Q: What does GW (G0W0 from r2SCAN) give for cadmium thioaluminate (R-3m) (in the MgAl2S4 lattice)?
A: The computed smallest direct gap is 3.080 eV.
In experiments on unstrained CdAl2S4 (tetragonal, I-4), the band gap is 4.2 eV (approximate).

Q: What does DFT-PBEsol give for In2Al2P3As (R3m)?
A: The volume is 23.4 Å³ per atom.

Q: What does AM05 give for Mg3Y6CuNi2 (Cmmm) (remark: doubtful: it includes the strain energy of another functional's geometry)?
A: The energy of mixing from MgY2Cu and MgY2Ni in the P4/mmm structure is -3.065 meV/atom.

Task: estimate the SevenNet-l3i5 (machine-learned potential) result for YZn2Ga2 (I4/mmm) (at 1.5 GPa).
Answer: volume 18.3 Å³ per atom

Q: What does DFT (LDA) give for MgSc3O (Pm-3m)?
A: The bulk modulus is 99 GPa.

Q: What does OFR2 give for InBNAs (R3m) (+4.5% shear strain between [1-100] and [0001])?
A: The density of states within about 0.2 eV of the Fermi level is 0.035 states/eV per atom, the energy relative to the unstrained cell is 4.143 meV/atom and the shear stress is 1.923 GPa.

Q: What does rVV10 give for TaReS3Te (P3m1) (remark: without LO-TO splitting)?
A: The top optical phonon is 371 cm⁻¹.

Q: What does DFT (r2SCAN) give for FeCoPt2Ni4 (C222)?
A: The mean distance from Fe to its 12 nearest neighbours is 2.583 Å.

Task: estimate the hybrid DFT (HSE06) result for Pt6Zn2N (Fm-3m).
Answer: energy of formation -0.06 eV per atom

Q: What does DFT-PBEsol give for AlPS3Se (P1) (ε_biax = +1.6% in the (001) plane)?
A: The static permittivity is 8.3.

Task: estimate the DFT-PBEsol result for Sn3CGe2 (I-4m2).
Answer: bulk modulus 67 GPa

Q: What does DFT-PBEsol give for Ir2As2TeSe (P2_1)?
A: The mean electron mass is 0.67 electron masses.

Task: estimate the SevenNet-l3i5 (machine-learned potential) result for BaNiRhGe2 (I-4m2) (remark: doubtful: it relaxed to a cell whose proportions differ from the given one's by over 8%).
Answer: energy of formation -0.63 eV per atom

Q: What does DFT (r2SCAN) give for SrCaZn2Cl8 (I-4) (+1.8% shear strain between [001] and [110])?
A: The static permittivity is 8.8.

Q: What does hybrid DFT (HSE06) give for CuAg2Al (I4/mmm) (in the CuAg2In lattice) (remark: without LO-TO splitting)?
A: The top optical phonon is 173 cm⁻¹.

Q: What does DFT (r2SCAN) give for Ta4Pt (Fmmm)?
A: The lowest optical phonon at the zone centre (negative if imaginary) is 44.30 cm⁻¹.

Task: estimate the hybrid DFT (HSE06) result for Ta4CuAg2 (Cmmm).
Answer: elastic Debye temperature 301.4 K

Task: estimate the PET-MAD-S 1.6 (machine-learned potential) result for SrYCuSe3 (Cmcm) (remark: without LO-TO splitting).
Answer: top optical phonon 214 cm⁻¹

Q: What does DD-r2SCANH give for Rb2SICl3Br2 (Fmm2)?
A: The computed band gap is 2.85 eV.

Q: What does optB86b-vdW give for HfAg2 (P6/mmm)?
A: The volume is 18.1 Å³ per atom.

Task: estimate the PET-OMat-S (machine-learned potential) result for CoSb2-type iridium pernitride (-0.75% strain applied along the [100] axis).
Answer: lowest optical phonon at the zone centre (negative if imaginary) 174.0 cm⁻¹

Q: What does vdW-DF give for MgSbO2F (P2_1/m) (-1% strain applied along the [001] axis)?
A: The computed smallest direct gap is 3.664 eV.

Task: estimate the DFT-PBEsol result for BaPdAgGa (R3m).
Answer: elastic constant C13 31.19 GPa, elastic constant C33 71.28 GPa, elastic constant C44 13.12 GPa, Drude plasma energy (mean over directions) 5.033 eV, Drude plasma energy (in the basal plane) 5.919 eV and Drude plasma energy (along c) 2.434 eV

Task: estimate the r2SCAN+D3(BJ) result for Ba2SrCaO4 (P2/m) (+5.4% shear strain between [100] and [010]).
Answer: lowest optical phonon at the zone centre (negative if imaginary) 48.73 cm⁻¹, mean electronic relative permittivity 3.800 and long-wavelength refractive index (mean over directions) 1.949

Task: estimate the DFT-PBEsol result for Ga2SbS4 (I4/m) (ε_biax = +0.8% in the (001) plane) (remark: doubtful: a missing or small moment may come from starting with too little spin, or none).
Answer: density of states within about 0.2 eV of the Fermi level 0.599 states/eV per atom

Q: What does r2SCAN-L give for AgGeBi (P3m1) (remark: doubtful: the cell's symmetry or starting geometry may have kept it from a lower structure)?
A: The density of states within about 0.2 eV of the Fermi level is 0.453 states/eV per atom and the mean Fermi velocity is 7.873 10⁵ m/s.

Q: What does TM give for ZrTiSi4 (Amm2)?
A: The density of states within about 0.2 eV of the Fermi level is 0.226 states/eV per atom.

Q: What does TPSSh give for Ca2ScNbO6 (R-3) (on the lattice of Sr2ScNbO6)?
A: The computed band gap is 4.29 eV.

Q: What does SevenNet-0 (machine-learned potential) give for Au (Fm-3m) (+3% biaxial strain in the (111) plane)?
A: The volume is 18.4 Å³ per atom.
As measured, unstrained Au (Fm-3m) has a volume of 16.96 Å³/atom (diffraction).

Task: estimate the WC result for Li2TaNbO4 (P-3m1) (SL with (m, n) = (2, 2)).
Answer: hole mass (harmonic mean over directions) 0.800 m_e

Q: What does DFT (r2SCAN) give for BiAlF6 (R-3) (at 16 GPa)?
A: The lowest optical phonon at the zone centre (negative if imaginary) is 75.46 cm⁻¹.

Task: estimate the BLYP+U result for CaFeOSe (P2_1).
Answer: largest spin moment on one atom 3.639 μB
Experimentally, CaFeOSe (Cmc21) has an ordered moment of 3.52 μB (for Fe, 5 K, powder neutron diffraction).